DFT results

r2SCAN predicts that tetragonal AuBiO₄ (I-4) has an atomic volume of 16 A^3/atom.
HSE06 gives orthorhombic NbTaV (Imma) an atomic volume of 17 A^3/atom.
vdW-DF3-opt2 gives trigonal ordered ZrS₀.₅Se₀.₅Te (P3m1) (under uniaxial strain of -1% in the [11-20] direction) an atomic volume of 27 A^3/atom.
GFN1-xTB (tight binding) predicts that trigonal Zr₃SSe₅ (P3m1) (remark: doubtful: it relaxed to a cell whose proportions differ from the given one's by over 8%) has an atomic volume of 24 A^3/atom.
MS2 gives orthorhombic BaZn₂AlGe (Imm2) an atomic volume of 21 A^3/atom.
HISS gives rhombohedral Ta₂WB₆ (R-3m) an atomic volume of 9 A^3/atom.
PBEsol gives monoclinic CuGe₂As₃ (Cc) an atomic volume of 22 A^3/atom.
PBEsol predicts that hexagonal SrCdOSe (P6₃mc) has an atomic volume of 22 A^3/atom.
HSE06+D3(BJ) gives Ge2STe3 (Cm) (+0.8% biaxial strain in the (001) plane) (remark: doubtful: a label or description may not fit the structure that was computed) an atomic volume of 31 A^3/atom.
PBEsol predicts that monoclinic Sc₂InTe₂S₂ (C2/m) has an atomic volume of 26 A^3/atom.
TM predicts that theta-Al2Cu (I4/mcm) has an atomic volume of 14 A^3/atom. Experiment gives it a volume of 14.96 Å³/atom (diffraction).
r2SCAN gives rock salt barium oxide an atomic volume of 21 A^3/atom.
LDA gives hexagonal ZrSiC₂ (P6₃mc) an atomic volume of 13 A^3/atom.
rVV10 predicts that triclinic NbN₂F₄ (P-1) has an atomic volume of 17 A^3/atom.
N12 predicts that orthorhombic MgPbTi₂O₆ (Pmm2) has an atomic volume of 13 A^3/atom.
HSE06+D3 predicts that monoclinic HfTeHBr (Cm) has an atomic volume of 21 A^3/atom.